Calculated properties

| Compound | Symmetry | System | Theory | Remark | Result | experiment |
|---|---|---|---|---|---|---|
| hexagonal Y3PdAl5 (10-10) | #189 | 12.1-Å-thick slab | DFT-HSE06 | - | density of states within about 0.2 eV of the Fermi level 0.521 states/eV per atom | - |
| tetragonal Co3Al2Si (110) | #123 | 7.9-Å-thick slab | DFT-r2SCAN | - | density of states within about 0.2 eV of the Fermi level 0.339 states/eV per atom; spin polarisation near the Fermi level -1.20 %; largest spin moment on one atom 1.210 μB | - |
| BaMgPt2Al | I-4m2 | (100) surface, 6.4 Å film | DFT-r2SCAN | - | density of states within about 0.2 eV of the Fermi level 0.445 states/eV per atom | - |
| Pd2Au8Ag | - | (110) film, thickness t ≈ 8 Å (ordered-cell indices), Hg substitution at the outermost Au sites | DFT-r2SCAN | doubtful | density of states within about 0.2 eV of the Fermi level 0.305 states/eV per atom | - |
| Sr4In2Ga | - | (10-11) film, thickness t ≈ 14 Å (ordered-cell indices), Ba substitution at the outermost Sr sites | optB88-vdW | - | density of states within about 0.2 eV of the Fermi level 0.915 states/eV per atom | - |
| tetragonal W2IrRh (100) | #139 | 3.9-Å-thick slab | DFT-HSE06 | - | density of states within about 0.2 eV of the Fermi level 0.570 states/eV per atom | - |
| orthorhombic Pu (001) | #70 | 10.5-Å-thick slab | r2SCAN+SOC | - | density of states within about 0.2 eV of the Fermi level 2.337 states/eV per atom | - |
| tetragonal Rh2CuAl3 (101) | #123 | 11.2-Å-thick slab | DFT-HSE06 | - | density of states within about 0.2 eV of the Fermi level 0.254 states/eV per atom | - |
| monoclinic GeSiC (010) | #8 | 5.0-Å-thick slab | DFT-PBEsol | - | density of states within about 0.2 eV of the Fermi level 0.409 states/eV per atom | - |
| tetragonal CeAgAs2 | #129 | - | DFT-r2SCAN | - | density of states within about 0.2 eV of the Fermi level 1.824 states/eV per atom; spin polarisation near the Fermi level 84.31 %; largest spin moment on one atom 0.388 μB | CeAgAs2 (orthorhombic HfCuSi2 derivative, Pbcm): ordered moment 1 μB (powder, for Ce, neutron diffraction) |
| rhombohedral Sc4Ru3Ga | #166 | - | HSEsol | - | density of states within about 0.2 eV of the Fermi level 0.442 states/eV per atom | - |
| monoclinic La3Rh2In3 (010) | #12 | 11.9-Å-thick slab | DFT-PBEsol | - | density of states within about 0.2 eV of the Fermi level 0.760 states/eV per atom | - |
| rhombohedral ScRh4Ga3 | #166 | - | HSEsol | - | density of states within about 0.2 eV of the Fermi level 0.203 states/eV per atom | - |
| tetragonal SmNi2Sb2 | #129 | - | DFT-PBEsol | not the ground state | density of states within about 0.2 eV of the Fermi level 2.494 states/eV per atom; spin polarisation near the Fermi level 77.37 %; largest spin moment on one atom 5.595 μB | - |
| rhombohedral RhTeS2 (11-20) | #166 | 7.1-Å-thick slab | r2SCAN+D3(BJ)-ATM+SOC | - | density of states within about 0.2 eV of the Fermi level 0.304 states/eV per atom | - |
| tetragonal TaNb2Mo5 (100) | #139 | 4.5-Å-thick slab | DFT-HSE06 | doubtful | density of states within about 0.2 eV of the Fermi level 0.996 states/eV per atom | - |